compound & symmetry & case & theory & result & lab value \\
\hline
orthorhombic BAl$_{3}$As$_{4}$ & Amm2 & under biaxial strain of +1.5% in the (100) plane & DFT-PBEsol & longest B–X distance (X = first-shell neighbor) 2.266 Å; out-of-plane strain ε$_{⊥}$ for the (100) orientation -0.839 % & - \\
ZrNI & - & sheet & HSE06@PBE & electron affinity (EA) 3.82 eV & - \\
Hf3Zr2C2N3 & R3m & +0.8% biaxial strain in the (0001) plane & DFT-PBE & lattice constant a 3.286 Å; c-axis lattice parameter 39.69 Å; density ρ 10.52 g/cc; mean nearest-neighbour (NN) spacing 2.291 Å; shortest N–neighbor distance in the first coordination shell 2.260 Å; longest N–X distance (X = first-shell neighbor) 2.381 Å & - \\
monoclinic LiCo$_{2}$GaO$_{4}$ & C2/m & at 16 gigapascals & r2SCAN+SOC & density of states within about 0.2 eV of the Fermi energy 0.842 states/eV per atom & - \\
cubic Mo$_{6}$PtAl & Pm-3 & - & DFT-PBEsol & cell volume per atom 15.1 Å3/atom & - \\
rhombohedral ordered In$_{0.4}$Ga$_{0.2}$Al$_{0.4}$P & R3m & under uniaxial strain of +3.6% in the [1-100] direction & SevenNet-l3i5 (machine-learned potential) & cell volume per atom 23.3 Å3/atom & - \\
tetragonal AuGa$_{3}$ & I4/mmm & - & DFT (LDA) & density of states within about 0.2 eV of the Fermi energy 0.390 states/eV per atom; ⟨v$_{F}$⟩ 12.41 10⁵ m/s & - \\
tetragonal NbNi$_{9}$Ga$_{2}$ & P4/mmm & under biaxial strain of +2% in the (001) plane & PET-OMat-S (machine-learned potential) & cell volume per atom 11.9 Å3/atom & - \\
Y2Sc4InN7 & R3m & +3% biaxial strain in the (11-20) plane & DFT-PBE & computed electronic band gap 0.25 eV & - \\
hexagonal W$_{2}$CSi & P-6m2 & - & DFT-PBEsol & lattice constant a 2.970 Å; c-axis lattice parameter 6.500 Å; density ρ 13.64 g/cc; mean nearest-neighbour (NN) spacing 2.288 Å & - \\
rock-salt YAs & Fm-3m & - & DFT-PBE & density of states within about 0.2 eV of the Fermi energy 0.111 states/eV per atom & - \\
Y2Sc5GaN8 & P4/mmm & +1% biaxial strain in the (001) plane & SevenNet-l3i5 (machine-learned potential) & E$_{strained}$ − E$_{unstrained}$ 2.624 meV atom⁻¹; average of the two in-plane principal stresses (tension taken as positive) 3.344 GPa & - \\
B1 GdN & - & under biaxial strain of -4.5% in the (001) plane & PET-OMat-S (machine-learned potential) & cell volume per atom 14.5 Å3/atom & unstrained GdN (Fm-3m): volume 15.62 Å³/atom (diffraction) \\
Y2FeAl3 & R-3m & - & LDA (VWN) & density of states within about 0.2 eV of the Fermi energy 0.892 states/eV per atom; electron spin polarization in an energy window around E$_{F}$ -25.87 %; largest local spin magnetic moment μ$_{spin}$ 2.022 μB & - \\
hexagonal BaCl$_{2}$ & - & under uniaxial strain of -1% in the [11-20] direction & DFT-PBEsol & cell volume per atom 28.0 Å3/atom & unstrained BaCl2 (Fm-3m): volume 32.95 Å³/atom (diffraction) \\
monoclinic ordered Al$_{0.25}$In$_{0.75}$N & Cm & under biaxial strain of -0.75% in the (010) plane & GFN1-xTB (tight binding) & E$_{strained}$ − E$_{unstrained}$ 0.757 meV atom⁻¹; average of the two in-plane principal stresses (tension taken as positive) -1.018 GPa & - \\